{"formula": "thallium dichromate (Tl₂Cr₂O₇)", "sg": "#160", "xc": "r²SCAN", "calculated band gap Eg [eV]": 0.00}
{"formula": "CeScSb₂ (cerium scandium antimonide)", "sg": "#166", "xc": "r²SCAN", "calculated band gap Eg [eV]": 0.00}
{"formula": "Ca5O(PO4)3", "sg": "P63/m", "xc": "HSE", "calculated band gap Eg [eV]": 3.30}
{"formula": "Li₂AgNbSi₄O₁₂", "sg": "#4", "xc": "HSE", "calculated band gap Eg [eV]": 5.33}
{"formula": "aluminum oxyfluoride (AlOF)", "sg": "#62", "xc": "HSE", "calculated band gap Eg [eV]": 7.54}
{"formula": "ZrCoGe (zirconium cobalt germanide)", "sg": "#62", "xc": "r²SCAN", "calculated band gap Eg [eV]": 0.00}
{"formula": "BiNbO4", "sg": "P-1", "xc": "G0W0 with spin-orbit coupling", "calculated band gap Eg [eV]": 4.01, "observed": "optical gap 3.36 eV (at an unstated temperature, by diffuse reflectance, on a polycrystal)"}
{"formula": "AcBeGe (actinium beryllium germanide)", "sg": "#194", "xc": "r²SCAN", "calculated band gap Eg [eV]": 0.00}
{"formula": "W₉InAs₂ (tungsten indium arsenide)", "sg": "#123", "xc": "r²SCAN", "calculated band gap Eg [eV]": 0.00}
{"formula": "ordered MgIn₀.₂Ga₁.₂Al₀.₆Te₄", "sg": "#5", "xc": "HSE", "calculated band gap Eg [eV]": 2.26}
{"formula": "Ca15Sc(BO3)(SeO3)15", "sg": "P1", "xc": "r2SCANh", "calculated band gap Eg [eV]": 5.29}
{"formula": "LiZr₇Zn₈ intermetallic", "sg": "#123", "xc": "r²SCAN", "calculated band gap Eg [eV]": 0.00}
{"formula": "CsAlO(TeO3)", "sg": "Pnma", "xc": "HSE", "calculated band gap Eg [eV]": 4.98}
{"formula": "AgMg₆ScS₈ (silver magnesium scandium sulfide)", "sg": "#225", "xc": "HSE", "calculated band gap Eg [eV]": 3.11}
{"formula": "CaMgTe₂ (calcium magnesium telluride)", "sg": "#141", "xc": "HSE", "calculated band gap Eg [eV]": 2.11}
{"formula": "La₃Fe₄Si₂B₂I", "sg": "#119", "xc": "r²SCAN", "calculated band gap Eg [eV]": 0.00}
{"formula": "Ba2CeBiO6", "sg": "P-1", "xc": "HSE", "calculated band gap Eg [eV]": 1.23}
{"formula": "KBiIrO₆ (potassium bismuth iridium oxide)", "sg": "#44", "xc": "HSE", "calculated band gap Eg [eV]": 1.42}
{"formula": "Rh₂Ge₃Te₃", "sg": "#1", "xc": "HSE", "calculated band gap Eg [eV]": 0.35}
{"formula": "CaLaAlO₄ (calcium lanthanum aluminum oxide)", "sg": "#107", "xc": "r²SCAN", "calculated band gap Eg [eV]": 3.45}
{"formula": "potassium ditungstate (K₂W₂O₇)", "sg": "#64", "xc": "HSE", "calculated band gap Eg [eV]": 5.46}
{"formula": "Co₁₈Ni₁₄IrCu₁₁ intermetallic", "sg": "#160", "xc": "r²SCAN", "calculated band gap Eg [eV]": 0.00}
{"formula": "PbCu₂O₄ (lead copper oxide)", "sg": "#88", "xc": "HSE", "calculated band gap Eg [eV]": 0.00}
{"formula": "Zr₂SnO₅ (zirconium tin oxide)", "sg": "#45", "xc": "HSE", "calculated band gap Eg [eV]": 3.34}
{"formula": "Ni8OSe15", "sg": "Cm", "xc": "r²SCAN", "calculated band gap Eg [eV]": 0.00}
{"formula": "BaAg₂GeS₄", "sg": "#121", "xc": "r2SCANh", "calculated band gap Eg [eV]": 1.70, "observed": "band gap 2.02 eV (tetragonal)"}
{"formula": "Y8AlSi2O16(AsO4)", "sg": "P1", "xc": "HSE", "calculated band gap Eg [eV]": 5.68}
{"formula": "Mg₈Zn₈Sn₈Ge₈AsN₃₁", "sg": "#1", "xc": "HSE", "calculated band gap Eg [eV]": 2.05}
{"formula": "CsTcO4", "sg": "Pnma", "xc": "r2SCAN+rVV10", "calculated band gap Eg [eV]": 4.01}
{"formula": "ordered Ge₀.₁₂₅Si₀.₈₇₅O₂", "sg": "#152", "xc": "r²SCAN", "calculated band gap Eg [eV]": 6.07}
{"formula": "Ba₂BiV₃O₁₁ (barium bismuth vanadium oxide)", "sg": "#14", "xc": "HSE", "calculated band gap Eg [eV]": 4.38}
{"formula": "CdGaPS", "sg": "R3m", "xc": "HSE", "calculated band gap Eg [eV]": 2.20}